DFT results

In in P6₃/mmc, relaxed from P63/mmc | GGA-PBEsol | ρ 7.450 g/cm³ | mean nearest-neighbour distance 3.301 Å | cell parameter a 3.301 Å | cell length c 10.85 Å | d_min(In–any atom) 3.301 Å [experiment: In (A6, I4/mmm): density = 7.31 g/cm³ (298 K)]
MnZnS₂ in Cm, +1% biaxial strain parallel to (001), zero out-of-plane strain | GGA-PBE | net magnetization 0.00 μ_B/atom
IrPd₂Au₃ in C2/m | BLYP | density of states within about 0.2 eV of the Fermi energy 1.001 states/eV per atom
HfTiV₂O₈ in Cmm2 | r²SCAN | cell parameter a 6.470 Å | lattice parameter b 6.517 Å | cell length c 6.029 Å | ρ 5.959 g/cm³ | mean nearest-neighbour distance 1.921 Å | minimum first-shell distance around V 1.883 Å
IrRhCo₂ in Cm | GGA-PBEsol | volume per atom 12.2 Å3/atom
GeSi₃ in P6̄m2, -0.75% isotropic strain within the (112̄0) plane | GGA-PBEsol | volume per atom 20.5 Å3/atom
Sn3Ge8Si3 in Cm, +1.5% uniaxial strain along [001] | GGA-PBE | density of states within about 0.4 eV of the Fermi energy 0.089 states/eV per atom | energy difference ΔE with respect to the unstrained lattice 1.283 meV per atom | uniaxial stress σ (positive in tension) 1.110 GPa
In₂O in Pn3̄m | WC | density of states within about 0.2 eV of the Fermi energy 0.502 states/eV per atom
YPtSb in F4̄3m | SevenNet-l3i5 (machine-learned potential) | modulus of rigidity (Hill average) 37.52 GPa | aggregate Young's modulus Y (VRH) 100.0 GPa | elastic constant C11 147.0 GPa | elastic constant C12 76.02 GPa | elastic constant C44 38.93 GPa | polycrystalline Poisson's ratio ν (Hill average) 0.333
W3SnC in Pm-3m | SevenNet-l3i5 (machine-learned potential) | bulk modulus K 229 GPa
SnGeSi₅C₅ in Cm, +2% biaxial strain parallel to (001), zero out-of-plane strain | r²SCAN | mean nearest-neighbour distance 1.874 Å | minimum first-shell distance around Si 1.762 Å | largest Si–ligand distance in the first coordination shell 1.949 Å
VWN₂ in R3̄m, at the lattice parameters of TiWN₂ | PW91 | density of states within about 0.2 eV of the Fermi energy 0.920 states/eV per atom | mean carrier speed at the Fermi energy 3.577 10⁵ m/s | spin polarization near EF 42.93 % | maximum local spin moment 1.169 μB
Cu2InAlO4 in C2/m | PBE+U | CBM effective mass 0.42 m0
TaNbN₂ in Imm2, +3% isotropic strain within the (001) plane | GW (G0W0@PBE) | computed VBM–CBM gap 0.72 eV
Ga₅ScN₆ in R3 | GFN1-xTB (tight binding) | volume per atom 12.3 Å3/atom
W₃VS₅Se₃ in P3m1, +1% isotropic strain within the (0001) plane | GGA-PBEsol | density of states within about 0.4 eV of the Fermi energy 0.180 states/eV per atom | spin polarization near EF -14.18 % | maximum local spin moment 0.886 μB
CdMnSe₂ in Pm | PBE+U | volume per atom 28.4 Å3/atom
AcCl₃ in P6₃/m | r²SCAN (remark: without LO-TO splitting) | highest Γ-point phonon frequency 241 cm^-1
VWC₂ in Pmm2 | GGA-PBE | lowest ω_opt(Γ) (< 0 if imaginary) 203.7 cm^-1
Zr₃HfO₈ in I4̄2m | SevenNet-l3i5 (machine-learned potential) | ΔEf -3.35 eV per atom
Zr₂GeSi₃ in C2 | SevenNet-0 (machine-learned potential) | volume per atom 17.0 Å3/atom
SiGe in P-3m1, +1.5% biaxial strain in the (0001) plane | PET-OMAD-S (machine-learned potential) | volume per atom 21.7 Å3/atom
ZrHfSi₂O₈ in Imm2 | LDA | hole eff. mass (directional harmonic avg.) 1.740 m0
t-HfO₂, under 8 GPa | BLYP (remark: without LO-TO splitting) | highest Γ-point phonon frequency 671 cm^-1 [experiment: HfO2 (P21/c) at ambient pressure: highest zone-centre phonon = 773 cm⁻¹ (Raman scattering)]